DFT results

Crystal; Symmetry; Case; observed; Method; Result
tungsten cobalt silicide WCo3Si8; Cmmm, no. 65; -; -; PET-OMat-S (machine-learned potential); lowest optical phonon at the zone centre (negative if imaginary) -158.4 cm⁻¹
wurtzite GaP; P63mc; +2% biaxial strain in the (10-10) plane; unstrained GaP (F-43m): volume = 20.24 Å³/atom (diffraction); CHGNet 0.3.0 (machine-learned potential); volume 21.0 Å³ per atom
alpha-BeCl2; -; (001) biaxial strain, ε∥ = +3.6%, ε⊥ = 0; -; rVV10; calculated band gap 6.09 eV
In2GaN3; P-3m1; +2.25% biaxial strain in the (10-10) plane, other dimensions held; -; LDA; "energy relative to the unstrained cell 15.17 meV/atom; mean in-plane stress, positive in tension 9.198 GPa"